{"compound": "KInSe2", "space_group": "I-42d", "method": "DFT (PBE)", "remark": "without LO-TO splitting", "highest Γ-point phonon frequency [1/cm]": 209}
{"compound": "Ni₄CoSi₁₀", "space_group": "I4/m", "system": "+1% biaxial strain in the (001) plane", "method": "DFT-LDA", "density of states within about 0.4 eV of the Fermi energy [states/eV per atom]": 0.238}
{"compound": "ordered K₀.₇₅Na₀.₂₅Pb₂", "space_group": "P3m1", "method": "SCAN", "density of states within about 0.4 eV of the Fermi energy [states/eV per atom]": 0.398}
{"compound": "Sn₂CdGeO₄", "space_group": "Cm", "method": "optB88-vdW", "effective mass of electrons [m_e]": 0.94}
{"compound": "Sn₂Ag₃Au₃", "space_group": "Pm", "method": "PET-OMat-S (machine-learned potential)", "formation energy from the elements [eV atom⁻¹]": -0.07}
{"compound": "ordered Mg₀.₇₅Zn₀.₂₅O", "space_group": "P3m1", "system": "+3% biaxial strain in the (11-20) plane", "method": "PBE0", "calculated bandgap energy [eV]": 4.39}
{"compound": "MnCl2", "space_group": "P-3m1", "method": "HSEsol", "remark": "not the ground state", "calculated bandgap energy [eV]": 4.50}
{"compound": "L12 Pt₃Ti", "space_group": "Pm3̄m", "method": "DFT (r2SCAN)", "density of states within about 0.2 eV of the Fermi energy [states/eV per atom]": 0.350, "mean Fermi velocity ⟨vF⟩ [10⁵ m/s]": 2.850}
{"compound": "GeSc₄Te₇", "space_group": "P3̄m1", "method": "rev-vdW-DF2", "formation energy from the elements [eV atom⁻¹]": -1.00}
{"compound": "ordered NaCl₀.₅Br₀.₅", "space_group": "R3̄m", "system": "+2% biaxial strain in the (10-10) plane", "method": "MACE-MPA-0+D3(BJ) (machine-learned potential)", "volume per atom [Å^3/atom]": 24.4}
{"compound": "ordered InTe₀.₅S₀.₅", "space_group": "Ima2", "method": "SCAN", "calculated bandgap energy [eV]": 0.00}
{"compound": "Cr₂WB₃", "space_group": "Amm2", "system": "-1% biaxial strain in the (001) plane", "method": "DFT (PBEsol)", "volume per atom [Å^3/atom]": 8.8}
{"compound": "WNb₂Ge₆", "space_group": "C222", "method": "DFT-LDA", "volume per atom [Å^3/atom]": 15.2}
{"compound": "AlBN2", "space_group": "Cm", "method": "rVV10", "volume per atom [Å^3/atom]": 8.5}
{"compound": "siderite (FeCO₃)", "system": "spins ferromagnetic", "method": "DFT (PBEsol)", "volume per atom [Å^3/atom]": 9.4, "lab value": "FeCO3 (R-3c): volume 9.77 Å³/atom (diffraction)"}
{"compound": "ordered W₀.₅Mo₀.₅S₁.₂₅Se₀.₇₅", "space_group": "P3m1", "system": "+2.4% biaxial strain in the (0001) plane", "method": "r²SCAN+D3(BJ)", "remark": "without LO-TO splitting", "highest Γ-point phonon frequency [1/cm]": 437}
{"compound": "Al₂GaIn₄Sb₇", "space_group": "R3m", "method": "MACE-MPA-0 (machine-learned potential)", "frequency of the lowest Γ-point optical mode (negative values denote imaginary frequencies) [1/cm]": 21.14}
{"compound": "NiCoMn₂", "space_group": "P2/m", "system": "+1.2% biaxial strain in the (001) plane", "method": "DFT (PBEsol)", "distance from cobalt to the furthest atom in its first coordination sphere [Å]": 2.452, "out-of-plane strain normal to (001) [%]": -0.575}
{"compound": "TiBaO₃", "space_group": "Amm2", "system": "+0.75% uniaxial strain along [001]", "method": "hybrid DFT (HSE06)", "calculated bandgap energy [eV]": 3.56, "lab value": "unstrained TiBaO3 (P4mm): band gap 3.2 eV"}
{"compound": "TiMgO₃", "space_group": "C2/m", "system": "+4.5% biaxial strain in the (001) plane, other dimensions held", "method": "hybrid DFT (HSE06)", "calculated bandgap energy [eV]": 4.50, "lab value": "unstrained TiMgO3 (geikielite, R-3): band gap 3.7 eV"}
{"compound": "Y2ScGaAlN5", "space_group": "Cm", "system": "+1.5% uniaxial strain along [100]", "method": "DFT (PBEsol)", "calculated minimum direct band gap [eV]": 1.285}
{"compound": "SnSi₅", "space_group": "I4̄m2", "method": "GFN1-xTB (tight binding)", "volume per atom [Å^3/atom]": 23.4}
{"compound": "HgLiNa", "space_group": "P6̄m2", "system": "on the lattice of NaAuHg", "method": "DFT (PBE)", "remark": "without LO-TO splitting", "highest Γ-point phonon frequency [1/cm]": 272}
{"compound": "Sc₃YSb₄", "space_group": "R3̄m", "method": "PET-OMAD-S (machine-learned potential)", "arithmetic mean of the Voigt and Reuss shear moduli [GPa]": 36.50, "polycrystalline Young's modulus (Hill) [GPa]": 92.59, "elastic modulus C11 [GPa]": 113.4, "elastic modulus C12 [GPa]": 35.95, "elastic modulus C13 [GPa]": 50.79, "elastic modulus C33 [GPa]": 97.63}
{"compound": "BAlAsN", "space_group": "P3m1", "method": "DFT (PBEsol)", "Debye temperature ΘD from the average sound velocity [K]": 698.3}
{"compound": "berlinite AlPO₄", "space_group": "P3₂21", "method": "CHGNet 0.3.0 (machine-learned potential)", "volume per atom [Å^3/atom]": 13.9, "lab value": "volume 12.86 Å³/atom (diffraction)"}
{"compound": "TeMoO₆", "space_group": "Pmm2", "method": "DFT (PBEsol)", "formation energy from the elements [eV atom⁻¹]": -1.39}
{"compound": "Pt₅Co₂Mn₃", "space_group": "P2/m", "method": "SevenNet-l3i5 (machine-learned potential)", "frequency of the lowest Γ-point optical mode (negative values denote imaginary frequencies) [1/cm]": 38.29}
{"compound": "ordered BaZr₀.₅Ti₀.₅O₃", "space_group": "P4/mmm", "system": "+3% uniaxial strain along [110]", "method": "revTPSS", "volume per atom [Å^3/atom]": 14.1}
{"compound": "Ga₂NP", "space_group": "P3m1", "system": "at 2.5 GPa", "method": "DFT (PBEsol)", "(V − V0)/V0 [%]": -2.138}
{"compound": "W3MoSe8", "space_group": "P-6m2", "method": "DFT (r2SCAN)", "remark": "doubtful: it includes the strain energy of another functional's geometry", "formation energy from the elements [eV atom⁻¹]": -0.64}
{"compound": "rock-salt LaO", "space_group": "Fm3̄m", "method": "DFT (PBEsol)", "density of states within about 0.2 eV of the Fermi energy [states/eV per atom]": 0.521}